Computed values

Compound; Symmetry; Case; Theory; Remark; Result; measured
TiTaRu2; P4/mmm; -; LDA (VWN); -; "near-Fermi-level density of states (DOS, window half-width ≈ 0.2 eV) 0.832 states/eV per atom; mean Fermi velocity ⟨vF⟩ 2.931 10⁵ m/s"; -
trigonal NbTiCN; #156; -; AM05; -; "near-Fermi-level density of states (DOS, window half-width ≈ 0.2 eV) 0.728 states/eV per atom; mean Fermi velocity ⟨vF⟩ 2.488 10⁵ m/s"; -
cubic aluminium (Al); #225; +1% [110] uniaxial strain; DFT-PBE; -; "near-Fermi-level density of states (DOS, window half-width ≈ 0.2 eV) 0.387 states/eV per atom; mean Fermi velocity ⟨vF⟩ 14.91 10⁵ m/s; directionally averaged bare plasma frequency 12.45 eV; orientation-averaged ρλ product 5.005 10⁻¹⁶ Ω m²"; unstrained Al (Fm-3m): plasma energy 12.5 eV (Drude fit to optical data), product of resistivity and mean free path 7.6 10⁻¹⁶ Ω m² (single crystal, by Fuchs' model, residual resistivity against thickness)
hexagonal MoZr2C; #194; -; DFT-r2SCAN; -; near-Fermi-level density of states (DOS, window half-width ≈ 0.2 eV) 0.985 states/eV per atom; -
trigonal Cu2AgRh; #156; -; DFT-r2SCAN; -; "near-Fermi-level density of states (DOS, window half-width ≈ 0.2 eV) 0.700 states/eV per atom; mean Fermi velocity ⟨vF⟩ 4.552 10⁵ m/s; directionally averaged bare plasma frequency 6.754 eV; intraband plasma energy for polarisation parallel to the basal plane 7.242 eV; ħω_p,c 5.652 eV; orientation-averaged ρλ product 7.821 10⁻¹⁶ Ω m²"; -
TaPd2; Immm; -; DFT (LDA); -; "near-Fermi-level density of states (DOS, window half-width ≈ 0.2 eV) 0.570 states/eV per atom; mean Fermi velocity ⟨vF⟩ 5.474 10⁵ m/s"; -
cubic TiRu2Nb; #225; -; WC; doubtful; near-Fermi-level density of states (DOS, window half-width ≈ 0.2 eV) 0.956 states/eV per atom; -
AuCu3-type Bi3La; -; -; DFT-r2SCAN; -; near-Fermi-level density of states (DOS, window half-width ≈ 0.2 eV) 0.536 states/eV per atom; -
9R metallic lithium; -; under +3.38% shear between [11-20] and [0001]; DFT (LDA); -; "near-Fermi-level density of states (DOS, window half-width ≈ 0.2 eV) 0.488 states/eV per atom; mean Fermi velocity ⟨vF⟩ 7.610 10⁵ m/s; directionally averaged bare plasma frequency 6.615 eV; orientation-averaged ρλ product 9.233 10⁻¹⁶ Ω m²; strain energy 0.489 meV per atom; shearing stress (τ) 0.220 GPa"; unstrained Li (Im-3m): plasma energy 6.4 eV (Drude fit to optical data)
L12 Ir3Zr; #221; (001) plane strained biaxially by +3%, remaining dimensions unchanged; DFT-PBEsol; -; "near-Fermi-level density of states (DOS, window half-width ≈ 0.2 eV) 0.733 states/eV per atom; mean Fermi velocity ⟨vF⟩ 4.921 10⁵ m/s; directionally averaged bare plasma frequency 5.927 eV; intraband plasma energy for polarisation parallel to the basal plane 5.827 eV; ħω_p,c 6.123 eV; orientation-averaged ρλ product 8.023 10⁻¹⁶ Ω m²"; -
cubic Ni2LiSi; #225; -; DFT (LDA); -; "near-Fermi-level density of states (DOS, window half-width ≈ 0.2 eV) 0.546 states/eV per atom; mean Fermi velocity ⟨vF⟩ 5.430 10⁵ m/s"; -
hexagonal NbWC2; #187; in the TaNbC2 lattice; PBEsol+SOC; -; "near-Fermi-level density of states (DOS, window half-width ≈ 0.2 eV) 0.542 states/eV per atom; mean Fermi velocity ⟨vF⟩ 3.458 10⁵ m/s"; -
rock-salt scandium monoantimonide; #225; -; DFT-r2SCAN; -; "near-Fermi-level density of states (DOS, window half-width ≈ 0.2 eV) 0.145 states/eV per atom; Voigt–Reuss–Hill shear modulus 41.33 GPa; modulus of elasticity (Hill average) 103.8 GPa; C11 160.7 GPa; C12 25.61 GPa; C44 29.41 GPa"; -
tetragonal SnCdSe2; #115; in the CdZnSe2 lattice; WC; doubtful; near-Fermi-level density of states (DOS, window half-width ≈ 0.2 eV) 0.282 states/eV per atom; -
cubic AlAgRhRu; #216; -; DFT-PBE; -; "near-Fermi-level density of states (DOS, window half-width ≈ 0.2 eV) 1.157 states/eV per atom; mean Fermi velocity ⟨vF⟩ 2.912 10⁵ m/s"; -
B2 RuGa; Pm-3m; -; DFT-PBEsol; -; "near-Fermi-level density of states (DOS, window half-width ≈ 0.2 eV) 0.888 states/eV per atom; mean Fermi velocity ⟨vF⟩ 4.823 10⁵ m/s; Voigt–Reuss–Hill shear modulus 103.3 GPa; modulus of elasticity (Hill average) 269.1 GPa; C11 330.7 GPa; C12 175.3 GPa"; -